DFT results

trigonal C1 Ge1 Si2 (space group P3m1, trigonal) (at 6 GPa) was studied in GFN1-xTB (tight binding), where its mean atomic volume equals 15.8 Å3/atom.
orthorhombic As1 Ga4 P2 Sb1 (space group Amm2, orthorhombic) (+3% uniaxial strain along [100], other dimensions held) was studied in GFN1-xTB (tight binding), where its strain energy per atom equals 7.104 meV per atom and its uniaxial stress (tension positive) equals 2.969 GPa.
orthorhombic bismuth (space group Pmma, orthorhombic) (started as P2/m) was studied in r2SCAN+D3(BJ) (remark: doubtful), where its density of states within about 0.2 eV of the Fermi energy equals 0.503 states/eV per atom.
Ti2MoPtSi4 (space group Pm) was studied in PET-OMAD-S (machine-learned potential), where its min. optical phonon freq. at Γ (imag. as negative) equals 83.94 1/cm.
Within DFT (PBE), orthorhombic C1 N1 Nb2 (space group Imm2, orthorhombic) (-1.5% biaxial strain in the (010) plane) is found to have a longest C–X distance (X = first-shell neighbor) of 2.252 Å and an ε_zz (z normal to the (010) plane) of 0.461 %.
Within PET-OMAD-S (machine-learned potential), tetragonal Ba1 O6 Pb1 Zr2 (space group P4/mmm, tetragonal) (-0.8% uniaxial strain along [001]) is found to have a mean atomic volume of 14.3 Å3/atom.
rhombohedral Al1 As3 In6 P4 (space group R3m, rhombohedral) (+1% uniaxial strain along [0001]) was studied in DFT (PBEsol), where its mean atomic volume equals 25.9 Å3/atom.
Within DFT-LDA, orthorhombic barium zinc oxysulfide (space group Cmcm, orthorhombic) (-1% uniaxial strain along [100]) is found to have a computed direct band gap of 2.513 eV.
Within HSEsol, orthorhombic Bi1 Se4 V1 (space group Cmcm, orthorhombic) is found to have a computed E_gap of 0.45 eV.
α-NaS (space group P-62m) (at 0.5 GPa) was studied in DFT-LDA (remark: doubtful; without LO-TO splitting), where its ω_max(Γ) equals 472 1/cm. Measurements on NaS (P63/mmc) at ambient pressure find a highest zone-centre phonon of 450 cm⁻¹ (powder, Raman).
Within DFT (PBEsol), β-tin silicon (+1.2% uniaxial strain along [110]) is found to have a density of states within about 0.2 eV of the Fermi energy of 0.355 states/eV per atom, an average Fermi velocity of 12.73 10⁵ m/s, a strain energy per atom of 1.038 meV per atom and a uniaxial stress (tension positive) of 1.990 GPa.
Within DFT (PBEsol), TiMo2 (space group I4/mmm) is found to have an in-plane ρ_0 × λ (⊥ c) of 5.992 10⁻¹⁶ Ω m² and a ρ_0 × λ (∥ c) of 14.22 10⁻¹⁶ Ω m².